{"formula": "3R-TaS2", "xc": "DFT-r2SCAN", "remark": "doubtful: it includes the strain energy of another functional's geometry", "enthalpy of formation [eV atom⁻¹]": -1.2, "measured": "TaS2 (P63/mmc): formation enthalpy -354 kJ/mol, or -1.223 eV/atom (powder, Kubaschewski's thermochemical tables)"}
{"formula": "CuInAl", "sg": "No. 216", "case": "(110) face, 6.5 Å thick layer", "xc": "PET-OMAD-S (machine-learned potential)", "specific surface energy [J m⁻²]": 1.0}